Simulation summary

Task: estimate the DFT-PBEsol result for monoclinic Fe3Ru2Pt4Ni3 [P2/m] (remark: not the ground state).
Answer: net moment 0.99 μB per atom

Q: What does BEEF-vdW give for cubic Sr2RuAlO6 [Fm-3m] (under biaxial strain of -1% in the (001) plane) (remark: not the ground state)?
A: The net moment is 0.29 μB per atom.

Task: estimate the DFT-PBEsol result for Zr4Fe7Ge6 [Im-3m] (+4.5% biaxial strain in the (001) plane, other dimensions held) (remark: doubtful).
Answer: net moment 0.33 μB per atom

Q: What does HSE06+D3(BJ) give for WV2S2Se4 [P3m1] (+4.5% shear strain between [11-20] and [1-100])?
A: The net moment is 0.22 μB per atom.

Q: What does SCAN give for hexagonal Fe6CoNi [P-6m2]?
A: The net moment is 2.36 μB per atom.

Task: estimate the optB86b-vdW result for tetragonal MnRu5Ga4 [P4/mmm].
Answer: net moment 0.22 μB per atom

Q: What does DFT-r2SCAN give for orthorhombic MnFe2SiGe [Pmma]?
A: The net moment is 1.45 μB per atom.

Task: estimate the DFT (LDA) result for tetragonal LaCrCl2F4 [I4/mmm].
Answer: net moment 0.38 μB per atom

Task: estimate the DFT-HSE06 result for monoclinic VAu4 [C2/m] (under biaxial strain of -0.8% in the (001) plane).
Answer: net moment 0.00 μB per atom
As measured, unstrained VAu4 (I4/m) has a saturation moment per atom of 0.2013 μB (pulsed-field magnetization).

Task: estimate the DFT-PBEsol result for triclinic MnAu2Ag6 [P-1] (uniaxially strained by -1% along [100]).
Answer: net moment 0.47 μB per atom

Q: What does SCAN+rVV10 give for orthorhombic MnOs6Al5 [Cmmm] (constrained to the MnFe6Al5 lattice)?
A: The net moment is 0.18 μB per atom.

Task: estimate the PBEsol+U result for hexagonal CmCl3 [P63/m] (strained +2.4% in shear between [11-20] and [1-100]).
Answer: net moment 1.75 μB per atom